Computed values

When tetragonal Sn₄ZnS₅ in I4/mmm, no. 139 is calculated with MACE-MPA-0 (machine-learned potential), the elastic constant C11 is 59.68 GPa, the elastic constant C12 is 30.67 GPa, the elastic constant C13 is 10.76 GPa, the elastic constant C33 is 42.81 GPa and the elastic constant C44 is -11.95 GPa.

We ran DFT (PBEsol) on trigonal Ga₂AlP₃ in P3m1, no. 156 (+1% uniaxial strain along [0001]) and found that its mean transverse strain is -0.193 %.

When orthorhombic ZrSi₂O₆ in C222, no. 21 (at 4 GPa) is calculated with DFT (PBEsol), the lattice constant a is 5.129 Å, the lattice constant b is 9.728 Å, the lattice constant c is 5.957 Å, the density is 2.720 g/cm³, the mean distance to the nearest neighbour is 1.646 Å and the shortest distance from Zr to its first shell of neighbours is 1.933 Å.

When monoclinic ordered Ge₀.₅Si₂.₅N₄ in Pm, no. 6 (-3.6% biaxial strain in the (100) plane) is calculated with GFN1-xTB (tight binding), the calculated band gap is 4.11 eV.

When orthorhombic W₅Co in Cmmm, no. 65 (at 7.5 GPa) is calculated with RPBE, the magnetic moment is 0.32 μB/atom.

When Zn2SeTe in P3m1 is calculated with DFT (PBEsol), the bulk modulus is 56 GPa.

We ran DFT (PBEsol) on CoNi2Cu in P2/m (-2.4% uniaxial strain along [010], other dimensions held) and found that its magnetic moment is 0.66 μB/atom.

We ran PBE+D3(BJ) on orthorhombic ordered WS₁.₅Se₀.₅ in Pmm2, no. 25 (+1% uniaxial strain along [001]) and found that its lowest optical phonon at the zone centre (negative if imaginary) is 27.75 cm⁻¹.

When In2B3Al3N8 in Pm is calculated with DFT (PBE), the calculated smallest direct gap is 0.838 eV.

We ran GFN1-xTB (tight binding) on orthorhombic ordered Si₀.₅Ge₀.₅ in Pmma, no. 51 (-1% biaxial strain in the (001) plane) (remark: without LO-TO splitting) and found that its highest zone-center phonon is 440 cm-1. As measured, Si0.5Ge0.5 (diamond-type random alloy, Fd-3m) has a highest zone-centre phonon of 490 cm⁻¹ (film, 300 K, Raman scattering).

When 4H-Ge in P63/mmc is calculated with DFT (PBE) (remark: without LO-TO splitting), the highest zone-center phonon is 276 cm-1. In the lab, Ge (diamond cubic, Fd-3m) shows a highest zone-centre phonon of 300.5 cm⁻¹ (300 K, micro-Raman spectroscopy).

When wurtzite GaP in P63mc is calculated with DFT (PBEsol) (remark: doubtful), the mean electronic relative permittivity is 10.39. Experimentally, GaP (cubic, F-43m) has an electronic permittivity of 9.11.

We ran EAM (force field) on monoclinic TaW₄ in C2/m, no. 12 (+1.2% biaxial strain in the (001) plane) and found that its energy relative to the unstrained cell is 7.283 meV/atom and its mean in-plane stress, positive in tension is 5.932 GPa.

When a two-dimensional (2D) nanosheet of TaMoSe₃Te is calculated with WC, the density of states within about 0.2 eV of the Fermi level is 0.561 states/eV per atom.

When cubic yttrium platinum antimonide (YPtSb) in F4̄3m, no. 216 (-1% biaxial strain in the (001) plane) is calculated with DFT (PBE), the lowest optical phonon at the zone centre (negative if imaginary) is 125.0 cm⁻¹.

We ran DFT (LDA) on hexagonal ScRe₆Ge₆ in P6/mmm, no. 191 and found that its density of states within about 0.4 eV of the Fermi level is 0.756 states/eV per atom.